When In<sub>2</sub>GaAl<sub>3</sub>P<sub>6</sub> (space group P31m) is calculated with GFN1-xTB (tight binding), the incompressibility is 70 GPa.

We ran PET-OMAD-S (machine-learned potential) on Mg<sub>3</sub>Ag<sub>5</sub> (space group C222) and found that its incompressibility is 79 GPa.

When ordered Sn<sub>0.25</sub>Ge<sub>0.75</sub> (space group P-4m2) is calculated with PET-OMAD-S (machine-learned potential), the incompressibility is 55 GPa.

When Fe<sub>2</sub>Co<sub>5</sub> (space group C2/m) is calculated with EAM (force field), the incompressibility is 160 GPa.

When ordered Zn<sub>0.375</sub>Cd<sub>0.625</sub>S<sub>0.5</sub>Se<sub>0.25</sub>Te<sub>0.25</sub> (space group Cm) is calculated with Stillinger-Weber (force field), the incompressibility is 64 GPa.

We ran PBE+D3(BJ) on ordered Bi<sub>2</sub>Se<sub>1.5</sub>S<sub>1.5</sub> (space group P2/m) and found that its incompressibility is 37 GPa.

When NiAgIn3 (space group P3m1) is calculated with PET-OMat-S (machine-learned potential), the incompressibility is 68 GPa.

We ran PBE on ordered Si<sub>0.5</sub>Ge<sub>0.5</sub>C (space group P4/mmm) and found that its incompressibility is 193 GPa.

When ordered Hf<sub>1.5</sub>Zr<sub>2.5</sub>CN<sub>3</sub> (space group Pm) is calculated with PET-OMAD-S (machine-learned potential), the incompressibility is 237 GPa.

When ordered In<sub>2</sub>S<sub>1.5</sub>Te<sub>1.5</sub> (space group Cm) is calculated with PET-OMat-S+D3(BJ) (machine-learned potential), the incompressibility is 28 GPa.

We ran PBE on ordered CsCaBr<sub>2.5</sub>Cl<sub>0.5</sub> (space group I4/mmm) and found that its incompressibility is 20 GPa.

When CaMgC<sub>4</sub> (space group Cm) is calculated with PBE, the incompressibility is 57 GPa.

When Ag<sub>3</sub>In<sub>4</sub>Sb (space group Pm) is calculated with PBEsol, the incompressibility is 50 GPa.

We ran PET-OMat-S (machine-learned potential) on RhCo (space group P-6m2) and found that its incompressibility is 140 GPa.

We ran PBEsol+D3(BJ) on Na2BrCl (space group P4/mmm) and found that its incompressibility is 30 GPa.

When IrCo<sub>5</sub> (space group Cmmm) is calculated with MACE-MPA-0 (machine-learned potential), the incompressibility is 212 GPa.

When HfTiGe2Si2 (space group F222) is calculated with PET-OMat-S (machine-learned potential), the incompressibility is 122 GPa.

When TiTaSi2 (space group Immm) is calculated with PET-MAD-S 1.6 (machine-learned potential), the incompressibility is 150 GPa.

When FePd (space group R-3m) is calculated with PET-OMat-S (machine-learned potential), the incompressibility is 158 GPa.

We ran PET-OMAD-S (machine-learned potential) on ordered W<sub>0.5</sub>Mo<sub>0.5</sub>O<sub>2</sub> (space group Cmmm) and found that its incompressibility is 277 GPa.

When Al<sub>6</sub>As<sub>5</sub>P (space group P31m) is calculated with PET-OMat-S (machine-learned potential), the incompressibility is 67 GPa.

In the lab, Zn2SnO4 (Fd-3m) shows a bulk modulus of 150 GPa (inverse cubic spinel, 300 K, high-pressure synchrotron powder XRD). When normal spinel Zn<sub>2</sub>SnO<sub>4</sub> is calculated with r2SCAN+D3(BJ)-ATM, the incompressibility is 177 GPa.

We ran LDA on ordered Zn<sub>0.5</sub>Cd<sub>0.5</sub>Se (space group P-4m2) and found that its incompressibility is 31 GPa.

We ran PET-OMat-S (machine-learned potential) on NbW<sub>2</sub>V<sub>3</sub>C<sub>3</sub> (space group R3) and found that its incompressibility is 247 GPa.

We ran PBE on ordered CsCl<sub>0.5</sub>Br<sub>0.5</sub> (space group R-3m) and found that its incompressibility is 11 GPa.

When ordered Al<sub>0.75</sub>In<sub>0.25</sub>P (space group P-43m) is calculated with PBE, the incompressibility is 77 GPa.

When ordered ZnGeAs<sub>0.5</sub>P<sub>1.5</sub> (space group C2) is calculated with PBE, the incompressibility is 70 GPa.

When HfNbCN (space group P4/mmm) is calculated with PET-OMat-S (machine-learned potential), the incompressibility is 264 GPa.

We ran PBE+D4 on InGaSe<sub>3</sub> (space group R3m) and found that its incompressibility is 38 GPa.

When Ge<sub>3</sub>C (space group P-6m2) is calculated with PBEsol, the incompressibility is 90 GPa.

When NaAg<sub>3</sub>Ta<sub>2</sub>Sb<sub>2</sub>O<sub>12</sub> (space group R3) is calculated with SevenNet-0 (machine-learned potential), the incompressibility is 169 GPa.

We ran WC on YLuN<sub>2</sub> (space group P4/mmm) and found that its incompressibility is 174 GPa.